PtIrGeSi in Pm, #6, lattice fixed to that of PtNiGeSi by GGA-PBE => density of states within about 0.2 eV of the Fermi energy 0.176 states/eV per atom
ordered Ta0.5Nb0.5Te4 in P422, #89 by GGA-PBEsol => C44 11.35 GPa
CuPt-ordered InGaSb2 in R3m, +2% biaxial strain in the (0001) plane by DFT-LDA => average volume per atom 31.7 A^3/atom
AlMoCo6 in P-6m2, +1.6% biaxial strain in the (11-20) plane, other dimensions held by GGA-PBE => density of states within about 0.2 eV of the Fermi energy 1.153 states/eV per atom, spin polarization near the Fermi level -64.90 %, maximum local spin moment 1.079 Bohr magnetons, mean in-plane normal stress in the tension-positive convention 7.394 GPa
K2NaCrF6 in Fm-3m by GGA-PBE => maximum local spin moment 2.801 Bohr magnetons
ordered W0.5Mo0.5S3 in Amm2, #38 by HSE03 => theoretical bandgap energy 0.00 eV
In2Ga3As5 in I-4m2 by DFT-LDA (remark: without LO-TO splitting) => highest-frequency Γ mode without LO–TO splitting 268 cm^-1 [experiment: In0.4Ga0.6As (alloy, F-43m): highest zone-centre phonon = 260 cm⁻¹ (far-infrared reflectivity)]
cubic BaZrO3 in Pm-3m, -1% biaxial strain in the (111) plane by HSE06@PBE => theoretical bandgap energy 4.94 eV [experiment: unstrained BaZrO3 (Pm-3m): band gap = 4.93 eV (powder, diffuse reflectance)]
Mo2V2S7Te in P3m1, #156 by DFT-LDA => net magnetization 0.00 μB per atom
CdZn3O4 in P-4m2 by MACE-MPA-0 (machine-learned potential) => B_0 115 GPa
InScO3 in P63/mmc, #194, (0001) plane strained biaxially by +0.75% by GGA-PBEsol => theoretical bandgap energy 2.29 eV
YAuOS in P3m1, #156 by SevenNet-l3i5 (machine-learned potential) => lowest zone-center optical phonon frequency (negative if imaginary) -113.6 cm^-1